Calculated properties

HSE06@PBE run on h-BN, +2% uniaxial strain along [11-20] finished: calculated band gap = 4.71 eV; vs lab value: unstrained BN (hexagonal, P63/mmc): band gap = 5.96 eV
r2SCAN run on InGaS₂ (space group I222) finished: hole mass (harmonic mean over directions) = 0.533 m_e
HSE06@PBE run on YNbO₄ (space group P2/c) finished: calculated band gap = 5.39 eV; vs lab value: YNbO4 (monoclinic fergusonite, C2/c): band gap = 4.55 eV (powder, UV-vis diffuse reflectance)
PBEsol run on MgHg₃S₂Se₂ (space group Amm2) finished: energy of formation = -0.45 eV/atom
r2SCAN+D3(BJ) run on In₂NbSbO₈ (space group Cm) finished: calculated smallest direct gap = 2.791 eV
PBE0 run on Cs₂SnSe₃ (space group C2/m) finished: calculated band gap = 3.49 eV
PBE run on Si₂GeSn (space group Pm), +4.5% biaxial strain in the (010) plane, other dimensions held finished: energy relative to the unstrained cell = 42.77 meV/atom, mean in-plane stress, positive in tension = 5.404 GPa
LDA run on Fe₃NiB₂ (space group Fmm2), -1% uniaxial strain along [001] finished: density of states within about 0.2 eV of the Fermi level = 0.835 states/eV per atom, spin polarisation near the Fermi level = -21.19 %, largest spin moment on one atom = 1.935 μB
PBEsol run on Sc₃In₂N₅ (space group I4/mmm), -3% biaxial strain in the (001) plane finished: volume = 11.3 Å³/atom
PBE run on Fe₂CoPd (space group Imm2), on the lattice of Fe2CoNi finished: mean distance to the nearest neighbour = 2.470 Å, mean distance from the Pd site to its 12 nearest neighbours = 2.526 Å
vdW-DF-cx run on AlB₃P₄ (space group Imm2) (remark: doubtful) finished: density of states within about 0.2 eV of the Fermi level = 0.048 states/eV per atom
PBE run on scheelite HfGeO₄, -1% uniaxial strain along [100] finished: volume = 10.5 Å³/atom; vs lab value: unstrained HfGeO4 (I41/a): volume = 10.34 Å³/atom (diffraction)